Crystal	Space group	System	Method	Remark	Result	observed
wurtzite CdS	P6₃mc	-	HSE06 hybrid DFT	-	calculated bandgap 2.2 eV	band gap = 2.4 eV (greenockite)
TlGaSSe	-	free-standing 2D crystal	r²SCAN+D3(BJ)	doubtful	ionization energy 5.9 eV	-
CoNiIn₂	P4/mmm	(001) biaxial strain, ε = -2.4%	GGA-PBEsol	-	volume 15 Å^3/atom	-
Li₄NbO₄	I4/m	-	GGA-PBEsol	-	length of lattice vector a 7.634 Å; c-axis lattice parameter 3.257 Å; ρ 3.231 g/cm³; average nearest-neighbour interatomic distance 1.924 Å; minimum first-shell coordination distance d_min of O 1.922 Å; longest O–neighbour distance in the first coordination sphere 2.044 Å	-
As4Se3S3	-	sheet, +4% uniaxial strain along a shortest lattice vector, other dimensions held	GGA-PBE	doubtful	CBM depth below vacuum 3.6 eV	-
β-Si3N4	P63/m	-1.5% uniaxial strain along [0001]	HSE06@PBE	-	calculated Eg (direct) 6.249 eV	unstrained Si3N4 (cubic spinel, Fd-3m): band gap = 4.8 eV (powder, soft X-ray absorption and emission spectroscopy)
ordered WS₁.₅Se₀.₅	Pmm2	under uniaxial strain of +2% in the [001] direction, other dimensions fixed	PET-OMAD-S+D3(BJ) (machine-learned potential)	-	energy relative to the unstrained structure 4.973 meV per atom; σ_uniaxial (tensile > 0) 4.634 GPa	-
Fe2TiO4	Fd-3m	-	GGA-PBEsol	-	volume 11 Å^3/atom	volume = 11.14 Å³/atom (diffraction)
Cu2ZnSnS3Se	P1	+2.4% uniaxial strain along [010]	PET-MAD-S 1.6 (machine-learned potential)	-	volume 21 Å^3/atom	-
Mg2CdZnO4	Pm	+2% biaxial strain in the (001) plane, other dimensions held	GGA-PBEsol	doubtful	one-third of the trace of the high-frequency dielectric tensor 4.263; direction-averaged n(0) 2.065	-
Co5CuSn2	Pmm2	-	PET-OMat-S (machine-learned potential)	-	Voigt–Reuss–Hill shear modulus 45.46 GPa; E_Hill 123.2 GPa	-
VReS4	-	sheet, -2% biaxial strain in its plane	GGA-PBEsol	-	ionization energy 5.7 eV	-
NaSb	P4/mmm	on the lattice of NaBi	PBE+D3	without LO-TO splitting	highest Γ-point phonon frequency 151 cm-1	-
Fe₃CoB₄	Pm	ε_[001] = +2%, uniaxial	GGA-PBEsol	-	volume 8 Å^3/atom	-
Pb₃Hf₂S₇	I4/mmm	-	r2SCAN meta-GGA	doubtful: it includes the strain energy of another functional's geometry	enthalpy of formation -1.1 eV per atom	-
CaPbHf₂O₆	P4/mmm	-	GGA-PBE	-	bulk modulus B0 161 GPa	-
CrTiCN	R3m	-3% biaxial strain in the (0001) plane	GGA-PBE	doubtful	maximum atom-resolved spin moment 0.886 μ_B	-
Cd₇S₆Se	R3m	(0001) biaxial strain, ε = -0.5%	PW91	-	electron effective mass m* 0.11 m_0	-
Ge₂Y₂Te₅	P3̄m1	-	PET-OMat-S (machine-learned potential)	-	frequency of the lowest Γ-point optical mode (negative values denote imaginary frequencies) -78.91 cm-1	-
LaBiScAlO₆	I4̄	-	GGA-PBEsol	-	volume 12 Å^3/atom	-
FeCoSi₄	R3̄m	(0001) biaxial strain, ε = +1.2%	GGA-PBE	-	volume 13 Å^3/atom	-
InGaAl₂O₆	R3	-	DFT-LDA	-	enthalpy of formation -2.6 eV per atom	-
Sc₂GaN₃	C2/c	-	GGA-PBE	-	ΔE vs. Immm order 2.727 meV per atom	-
HfSnO₄	Pmn2₁	-	GGA-PBEsol	-	enthalpy of formation -2.7 eV per atom	-